DFT results

DFT (r2SCAN) run on YSc2In2N5 [Imm2, no. 44] finished: theoretical band gap = 1.41 eV
PBE+D3(BJ) run on WSSe [Pm, no. 6], ultrathin sheet, 3 layers finished: theoretical band gap = 0.90 eV; vs expt.: WSSe (P3m1): optical gap = 1.89 eV (film, 1 layer, 4 K, reflectance contrast and photoluminescence)
vdW-DF2 run on WTeS [C2/m, no. 12], ultrathin sheet, 1 layer finished: theoretical band gap = 1.01 eV
DFT (r2SCAN) run on SnPb2Se2Te [Immm], (100) surface, 8.7 Å film finished: theoretical band gap = 0.46 eV
DFT (PBE) run on AlGa2N3(10-10) slab [P-3m1, no. 164], 5.2 Å film finished: theoretical band gap = 0.00 eV; vs expt.: AlGa2N3 (alloy, P63mc): band gap = 4.09 eV (film, photoluminescence peak)
DFT (LDA) run on ScAg2 [I4/mmm, no. 139] finished: theoretical band gap = 0.00 eV
RPBE run on Li2TaNbO6 [R3, no. 146] finished: theoretical band gap = 3.48 eV
RPBE+D3 run on beta-Si3N4 [P63/m] finished: theoretical band gap = 4.31 eV; vs expt.: Si3N4 (amorphous): band gap = 5.0 eV (stoichiometric)